Calculations on the (11-20) surface of GaAlNAs (space group P3m1) (3.6 Å film) with DFT (PBEsol) yield a calculated E_g (direct) of 2.240 eV.
Calculations on the AlGaPSb(11-20) surface (space group No. 160) (4.1 Å film) with HSE06@PBE yield a calculated E_g (direct) of 2.340 eV.
Calculations on the Cs3HBr2(11-20) surface (space group No. 187) (9.8 Å film) with HSE06@PBE yield a calculated E_g (direct) of 3.422 eV.
With DFT (PBEsol), we obtain for the (001) surface of Cs3HF2 (space group Immm) (12.8 Å film) a calculated E_g (direct) of 3.176 eV.
Calculations on the Al3Ga2Sb5(010) surface (space group No. 8) (6.6 Å film) with DFT (PBE) (remark: doubtful: the gap is so narrow that the bands may be crossed or inverted) yield a calculated E_g (direct) of 0.390 eV.
With HSE06+D3(BJ), we obtain for the (100) surface of Sc5AlN6 (space group C2/m) (19.9 Å film) a calculated E_g (direct) of 1.047 eV.
Calculations on MoO3-II (space group P21/m) with HSE06@PBE yield a calculated E_g (direct) of 4.278 eV. Measurements on MoO3 (orthorhombic alpha-MoO3, Pnma) find a smallest direct gap of 3.2 eV (nanostructure, diffuse reflectance spectroscopy).
With HSE06@PBE, we obtain for a sheet of r-BN (space group R3m) (3 layers) a calculated E_g (direct) of 5.786 eV. In experiments on BN (hexagonal (layered), P63/mmc), the smallest direct gap is 6.42 eV (film, 300 K, photocurrent excitation spectroscopy).
With HSE06+D3(BJ), we obtain for the BiAgAsI(11-20) surface (space group No. 160) (12.5 Å film) (remark: doubtful: the cells may differ in a second way, such as a distortion that only some of them made, so their differences needn't come from the stated change) a calculated E_g (direct) of 1.461 eV.
With HSE06@PBE, we obtain for the fluorite-type SrCl2(110) surface (space group No. 225) (22.0 Å film) a calculated E_g (direct) of 5.873 eV. Experiment gives bulk SrCl2 (Fm-3m) a band gap of 7.5 eV (Cl K and L2).
Calculations on the α-cristobalite SiO2(001) surface (space group No. 92) (5.3 Å film) with DFT (LDA) yield a calculated E_g (direct) of 3.262 eV. Experiment gives bulk SiO2 (P42/mnm) an optical gap of 8.75 eV (single crystal, 290 K, optical absorption threshold).
Calculations on the (010) surface of MgCdZnO3 (space group Cm) (8.3 Å film) with r²SCAN+D3(BJ) yield a calculated E_g (direct) of 1.823 eV.